Calculated properties

Formula & Space group & System & Method & Remark & Result & experiment \\
\hline
GaAl2Bi3 & Imm2 & - & optB88-vdW & - & lowest optical-branch frequency at the BZ center (negative for an imaginary mode) 42.21 cm⁻¹ & - \\
ScPtAg & I4mm & - & DFT-HSE06 & - & average volume per atom 17.9 Å3/atom & - \\
beta-dimagnesium silicide & - & uniaxial strain ∥ [001]: +2.4% & LDA (VWN) & doubtful: the gap is so narrow that the bands may be crossed or inverted & calculated electronic band gap 0.10 eV & unstrained Mg2Si (cubic, Fm-3m): band gap 0.77 eV \\
LuScB2O6 & R-3 & +1% strain along the [0001] axis, no transverse cell relaxation & PET-OMat-S (machine-learned potential) & - & lowest optical-branch frequency at the BZ center (negative for an imaginary mode) 135.8 cm⁻¹ & - \\
ScGaO3 & R-3c & - & HISS & - & average electron effective mass 1.37 m_e & - \\
TiNbN2 & I41/amd & - & MS1 & - & formation energy -1.36 eV atom⁻¹ & - \\
chalcopyrite magnesium silicon diphosphide & I-42d & - & MS1 & - & average volume per atom 20.9 Å3/atom & volume 20.65 Å³/atom (diffraction) \\
In2B2P3As & R3m & - & DFT-PBEsol & doubtful: the cell is unstable against strain in DFT & C11 97.85 GPa; C12 39.88 GPa; C13 75.08 GPa; C33 175.8 GPa; C44 -5.52 GPa & - \\
CaMgPd2Ga2 & P-3m1 & - & PET-OMAD-S (machine-learned potential) & - & G_Hill 27.36 GPa; Young's modulus E in the Hill approximation 72.18 GPa; C11 148.1 GPa; C12 69.84 GPa; C13 44.66 GPa; C33 61.31 GPa & - \\
Rb2GeF2Cl4 & I4/mmm & - & SevenNet-l3i5 (machine-learned potential) & - & lowest optical-branch frequency at the BZ center (negative for an imaginary mode) -26.79 cm⁻¹ & - \\
PbInN & P4/nmm & - & PET-MAD-S 1.6 (machine-learned potential) & - & formation energy 0.40 eV atom⁻¹ & - \\
Zr4TiGa & P4/mmm & - & HSEsol & - & mean density of states in a window of roughly ±0.2 eV centred on E_F 0.840 states/eV per atom & - \\